Computed values

formula, space group, case, method, result, experiment
rhombohedral Ca₂PI, R3̄m, -, r2SCAN+rVV10, formation energy from the elements -1.65 eV atom⁻¹, -
rhombohedral barium phosphate (Ba₃(PO₄)₂), R3̄m, -, r²SCAN, average volume per atom 14.7 Å3/atom, volume = 14.64 Å³/atom (diffraction)
PbMg2I6, P-3m1, (0001) surface, r2SCAN+rVV10, surface energy σ 0.10 J/m2, -
monoclinic strontium metavanadate (SrV₂O₆), C2/m, -, HSE, calculated energy gap 4.53 eV, -
trigonal cadmium metaarsenate (CdAs₂O₆), P3̄1m, -, r2SCAN+rVV10, formation energy from the elements -1.47 eV atom⁻¹, -
CsCuAu2S2, C2/m, -, r2SCAN+rVV10, average volume per atom 27.1 Å3/atom, -
cubic tin tungstate (SnWO₄), P2₁3, -, PBE0, net magnetization 0.00 Bohr magnetons per atom, -
Ga-doped Ge with a doping level of 10^20.28 cm⁻³ and a growth temperature of 800 °C, -, -, VASP (PBEsol with hybrid band edges), common logarithm of the number of holes per cubic centimeter 20.28; acceptor transition level relative to the VBM 0.00817 eV; log₁₀(compensating charge density/cm⁻³) 14.08; log₁₀ solid solubility (cm⁻³) 20.58, -
Th5Sn3, P63/mcm, (0001) surface, GGA-PBE, surface energy σ 1.10 J/m2, -
hexagonal Bi₂Ge₆O₁₅, P6₃/m, -, r²SCAN, net magnetization 0.00 Bohr magnetons per atom, -
La2NiIn, Cmcm, -, r²SCAN, formation energy from the elements -0.44 eV atom⁻¹, -
trigonal SrGeTeO₆, P312, -, HSE, calculated minimum vertical gap between the valence and conduction bands 5.38 eV, -
Mg4RhPt, P4/mmm, -, r²SCAN, density 6.38 g/cm³; E_hull (compound itself excluded from the hull) 43 meV/atom; atomization energy per atom 3.53 eV atom⁻¹; N(E_F) 0.33 per eV per atom, -
monoclinic cesium lutetium oxide CsLuO₂, P2₁/m, -, HSE, calculated energy gap 3.30 eV, -
cubic intermetallic CaAcNi₄, F4̄3m, -, r²SCAN, formation energy from the elements -0.12 eV atom⁻¹, -
hexagonal barium gold hydride Ba₃AuH₅, P6̄m2, -, r²SCAN, E_hull (compound itself excluded from the hull) 63 meV/atom, -
Ca2PrMg4Ge4, Immm, -, r²SCAN, density 4.08 g/cm³; E_hull (compound itself excluded from the hull) 34 meV/atom; N(E_F) 0.24 per eV per atom, -
Ru2BeSi, Fm-3m, interstitial H, r²SCAN, H–host binding energy for a single guest atom -0.76 eV; V(host + one H atom) − V(host) 2.8 Å3; change in total magnetization of the cell upon insertion of one H atom 0.00 μB, -
orthorhombic lead lanthanum fluoride Pb₂LaF₇, Imm2, -, r²SCAN, formation energy from the elements -3.28 eV atom⁻¹, -
monoclinic mercury chromium oxide Hg₂CrO₅, P2₁/m, -, r2SCAN+U, average volume per atom 15.8 Å3/atom, -
rhombohedral titanium rhenium osmium nitride TiRe₄OsN₂, R3̄m, (0001)-oriented surface, r²SCAN, surface energy σ 2.33 J/m2, -
GeCl4, P21/c, -, vdW-DF-cx, average volume per atom 31.6 Å3/atom, "volume = 29.76 Å³/atom (193 K, diffraction)"
rhombohedral gallium fluoride, -, -, r²SCAN, density 4.56 g/cm³; E_hull (compound itself excluded from the hull) -1028 meV/atom; atomization energy per atom 4.27 eV atom⁻¹, "density = 4.47 g/cm³ (trigonal, heated in F2 at 630 C), cohesive energy = 4.35 eV per atom (heats of formation)"
cubic intermetallic PaPt, Pm3̄m, (1 1 1)-oriented surface, GGA-PBE, surface energy σ 1.20 J/m2, -